Calculated properties

Calculations on Sr2HfZrO6 (I4/m, No. 87) with MACE-MPA-0+D3(BJ) (machine-learned potential) yield an average volume per atom of 13.9 A^3/atom.

Calculations on TiHfZrNbO8 (Pmmm, No. 47) with PBEsol yield an average volume per atom of 11.9 A^3/atom.

With PET-OMAD-S (machine-learned potential), we obtain for diamond cubic silicon (Fd-3m, No. 227) an average volume per atom of 20.1 A^3/atom. Experimentally, it has a volume of 20.02 Å³/atom (300 K, diffraction).

Calculations on VW3 (Cmmm, No. 65) with PET-MAD-S 1.6 (machine-learned potential) yield an average volume per atom of 15.4 A^3/atom.

With PET-OMat-S (machine-learned potential), we obtain for AuIn4 (Ccce, No. 68) an average volume per atom of 26.1 A^3/atom.

Calculations on HfTi2N3 (P-3m1, No. 164) with PBE yield an average volume per atom of 10.3 A^3/atom.

Calculations on W2Mo2Se6TeS (P3m1) with optB88-vdW yield an average volume per atom of 21.7 A^3/atom.

Calculations on Fe2Co3PdNi2 (Pmmm, No. 47) with MACE-MPA-0 (machine-learned potential) yield an average volume per atom of 11.9 A^3/atom.

Calculations on VMoN2 (P-3m1, No. 164) with SevenNet-l3i5 (machine-learned potential) yield an average volume per atom of 9.5 A^3/atom.

Calculations on cubic BaSnO3 (Pm-3m) with PBE+D3(BJ) yield an average volume per atom of 14.7 A^3/atom. As measured, BaSnO3 (Pm-3m) has a volume of 13.87 Å³/atom (diffraction).

With MACE-MPA-0 (machine-learned potential), we obtain for Pd2Pt2SiGe3 (Pm, No. 6) an average volume per atom of 16.2 A^3/atom.

With PET-OMat-S+D3(BJ) (machine-learned potential), we obtain for perovskite KMgF3 (Pm-3m) an average volume per atom of 12.9 A^3/atom. In the lab, KMgF3 (Pm-3m) shows a volume of 12.70 Å³/atom (diffraction).

With PBE, we obtain for FeNi2B3 (C2/m, No. 12) an average volume per atom of 8.0 A^3/atom.

Calculations on GeSiO4 (Cmmm) with SevenNet-0 (machine-learned potential) yield an average volume per atom of 8.9 A^3/atom.

With PBEsol, we obtain for ZrGe2SiO8 (P2/m, No. 10) an average volume per atom of 9.8 A^3/atom.

Calculations on AgZn2InSe4 (Fmm2, No. 42) with r2SCAN yield an average volume per atom of 25.3 A^3/atom.